Simulation summary

aluminum nitride, (0001) biaxial strain, ε_∥ = +1.5%, ε_⊥ = 0 by DFT-PBEsol (remark: without LO-TO splitting) => highest zone-center phonon frequency 693 cm-1; vs experimental value: AlN (F-43m): highest zone-centre phonon = 646 cm⁻¹ (film, infrared spectroscopic ellipsometry)
PtSSe (P-1, No. 2), P-1-type order, 54% pairs of dissimilar atoms by DFT-PBE => density of states within about 0.4 eV of the Fermi level 0.198 states/eV per atom
thallium arsenic selenide (R3m, No. 160) by DFT-r2SCAN => lattice constant a 10.07 Å, lattice constant c 7.184 Å, density 7.297 g/cm³, mean distance to the nearest neighbour 2.733 Å; vs experimental value: a = 9.87, c = 7.094 Å (diffraction), density = 7.83 g/cm³
Ag3Li3PAs (P3m1, No. 156), under uniaxial strain of +1% in the [0001] direction by DFT-PBE => density of states within about 0.2 eV of the Fermi level 0.042 states/eV per atom
MoWS4, atomically thin sheet by PET-OMat-S (machine-learned potential) => lowest optical phonon at the zone centre (negative if imaginary) 142.0 cm⁻¹
rock-salt indium nitride (Fm-3m, No. 225), with the lattice vectors of ScN by MACE-MPA-0 (machine-learned potential) => shear modulus (Hill average) 139.1 GPa, Young's modulus (Hill average) 364.7 GPa, elastic constant C11 524.7 GPa, elastic constant C12 219.0 GPa, elastic constant C44 130.6 GPa, Poisson's ratio (Hill average) 0.311
lithium scandate (P41212, No. 92) by DFT-PBEsol => static dielectric constant 7.6
Mg2Zn3O5 (Imm2), -4.5% uniaxial strain along [100], other dimensions held by DFT-PBEsol => mean distance to the nearest neighbour 1.939 Å, shortest distance from O to its first shell of neighbours 1.930 Å, longest distance from O to its first shell of neighbours 1.954 Å
strontium cerate (P3m1, No. 156) by DFT-HSE06 => calculated band gap 3.45 eV
Ba2ZrSnO6 (P4/mmm), at 8 GPa, started as P4/mmm by HSE06@PBE => calculated smallest direct gap 6.077 eV; vs experimental value: BaZr0.5Sn0.5O3 (alloy, Pm-3m) at ambient pressure: band gap = 4.2 eV (UV-vis diffuse reflectance at room temperature)
NbTa2C3 (P-62c, No. 190) by DFT-PBEsol => lowest optical phonon at the zone centre (negative if imaginary) -120.1 cm⁻¹
AlGaSb2 (P3m1, No. 156) by PET-OMAD-S (machine-learned potential) (remark: without LO-TO splitting) => highest zone-center phonon frequency 324 cm-1